MoPt2Si3 (Pmc21): calculated and measured properties

Volume
- calculated, PBEsol: 14.54 Å³/atom
- calculated, MS0: 14.5 Å³/atom
- calculated, MACE-MPA-0 (machine-learned potential): 14.73 Å³/atom
- calculated, rev-vdW-DF2: 14.91 Å³/atom
- calculated, PET-OMat-S (machine-learned potential): 14.99 Å³/atom
- calculated, PET-OMAD-S (machine-learned potential): 14.53 Å³/atom
- calculated, LDA: 14.39 Å³/atom
- calculated, PBE: 14.96 Å³/atom
- calculated, r2SCAN: 14.71 Å³/atom
- calculated, r2SCAN+rVV10: 14.61 Å³/atom
- expt.: 14.57 Å³/atom (293 K, diffraction)